Simulation summary

formula	symmetry	system	method	computed energy gap [eV]	experiment
monoclinic Cr5Te8	C2/m	-	HSEsol	0.00	-
TlSnAgS3	Cmcm, No. 63	(001) biaxial strain, ε = -0.8%	HSE06 hybrid DFT	0.99	-
CsCl-type iron monoaluminide	-	(111) biaxial strain, ε = -0.8%	PBEsol+DMFT	0.00	unstrained FeAl (Pm-3m): band gap 0 eV (metallic, no gap)
ordered Ta0.5Nb0.5NiSi	Pmn21, No. 31	at 4 GPa	HSE06 hybrid DFT	0.00	-
Cs3Cl2Br	P-3m1, No. 164	-	HSE06@PBE	5.82	-
Al2Ru3Si	Cmmm, No. 65	-	SCAN+rVV10	0.00	-
RuRh4	R-3m, No. 166	using the Rh4Ni cell parameters	HSEsol	0.00	-
C3H9ISn	P21/m, No. 11	-	rVV10	3.45	-